Computed values

Task: estimate the r2SCAN meta-GGA result for trirutile CuTa₂O₆.
Answer: atomic volume 11.4 Å³/atom

Q: What does r2SCAN+U+rVV10 give for tetragonal perovskite BiCoO₃?
A: The atomic volume is 12.9 Å³/atom.

Q: What does HSE06 hybrid DFT give for barium zirconium titanium oxide (Ba₄Zr₃TiO₁₂) (space group P4/mmm, No. 123)?
A: The atomic volume is 14.2 Å³/atom.

Task: estimate the r2SCAN meta-GGA result for ordered Hg₀.₄Cd₀.₆O (space group Cmcm, No. 63).
Answer: atomic volume 14.5 Å³/atom

Q: What does r2SCAN meta-GGA give for Gd₂NiCu intermetallic (space group Amm2, No. 38)?
A: The atomic volume is 21.2 Å³/atom.

Task: estimate the r2SCAN meta-GGA result for sodium praseodymium ruthenium oxide (NaPr₂RuO₆) (space group P2₁/c, No. 14).
Answer: atomic volume 13.1 Å³/atom
Experimentally, NaPr2RuO6 (P21/c) has a volume of 12.89 Å³/atom (diffraction).

Task: estimate the r2SCAN meta-GGA result for EuO(OH) (space group R3̄m, No. 166).
Answer: atomic volume 12.4 Å³/atom

Task: estimate the r2SCAN meta-GGA result for yttrium nickel silicide (YNiSi₂) (space group Cmcm, No. 63).
Answer: atomic volume 16.3 Å³/atom

Task: estimate the HSEsol result for KNa₂AsS₄ (space group I4̄2m, No. 121).
Answer: atomic volume 25.4 Å³/atom

Q: What does r2SCAN meta-GGA give for iron silicide (FeSi) (space group P2₁/c, No. 14)?
A: The atomic volume is 10.9 Å³/atom.

Task: estimate the r2SCAN meta-GGA result for MgSnO3 (space group P-31c).
Answer: atomic volume 11.6 Å³/atom

Q: What does r2SCAN meta-GGA give for CsCu₂AsO₄ (space group I4₁/amd, No. 141) (non-spin-polarized)?
A: The atomic volume is 22.1 Å³/atom.

Task: estimate the r2SCAN meta-GGA result for cesium sodium zirconium fluoride (CsNaZrF₆) (space group Cmc2₁, No. 36).
Answer: atomic volume 19.1 Å³/atom

Task: estimate the r2SCAN meta-GGA result for Na2Ir4CdGe3 (space group P4mm).
Answer: atomic volume 18.3 Å³/atom

Q: What does r2SCAN+rVV10 give for lutetium gold telluride (LuAuTe₂) (space group P3m1, No. 156)?
A: The atomic volume is 29.8 Å³/atom.

Q: What does r2SCAN+rVV10 give for potassium dysprosium sulfide (KDyS₂) (space group R3̄m, No. 166)?
A: The atomic volume is 25.4 Å³/atom.
When KDyS2 (R-3m) is measured, the volume is 25.68 Å³/atom (294 K, diffraction).